First-principles data

6H-SiC (space group P63mc), +2.4% biaxial strain in the (11-20) plane by LDA -> calculated smallest direct gap 2.931 eV [expt.: unstrained SiC (3C, F-43m): smallest direct gap 5.8 eV (X5v-X1c critical point transition, assigned with band calculation, reflectivity)]
Ga2N3Sc (space group P3m1) by LDA -> calculated smallest direct gap 2.376 eV
Ba2O6PbZr (space group P4/mmm) by r2SCAN -> calculated smallest direct gap 1.078 eV
rorisite (CaClF) by GW (G0W0 from PBE) -> calculated smallest direct gap 8.729 eV
sulvanite-type Cu3NbS4 by PBE -> calculated smallest direct gap 2.065 eV
rock salt BaTe by WC+SOC -> calculated smallest direct gap 1.651 eV
CaZrTa2O8 (space group C2), -1.5% biaxial strain in the (100) plane by PBE -> calculated smallest direct gap 3.623 eV
wurtzite CdSe by PBEsol+D3 -> calculated smallest direct gap 0.619 eV [expt.: band gap 1.73 eV (wurtzite, at Γ)]
monoclinic BLaO3, uniaxially strained by +2% along [001] by HSE06 -> calculated smallest direct gap 6.481 eV
Cu3TaTe4 (space group P-43m) by rSCAN -> calculated smallest direct gap 1.740 eV
Ge2N4Si (space group P2_1/m) by HSE06@PBE -> calculated smallest direct gap 4.497 eV
GaInN2 (space group P-4m2), -1% (001) biaxial strain by PBE -> calculated smallest direct gap 0.232 eV [expt.: In0.5Ga0.5N (alloy, wurtzite, P63mc): band gap 1.75 eV (film, 295 K, optical absorption)]
Cd4HgTe5 (space group R3m) by PBEsol -> calculated smallest direct gap 0.192 eV [expt.: Cd4HgTe5 (alloy, F-43m): band gap 1.05 eV (300 K, optical transmission)]
Li6NBr3 (space group I4/m), started as I4/m by HSE06@PBE -> calculated smallest direct gap 3.502 eV
GaScO3 (space group R3m) by PBEsol -> calculated smallest direct gap 2.060 eV
MgPbS3Zn (space group P3m1) by LDA -> calculated smallest direct gap 1.443 eV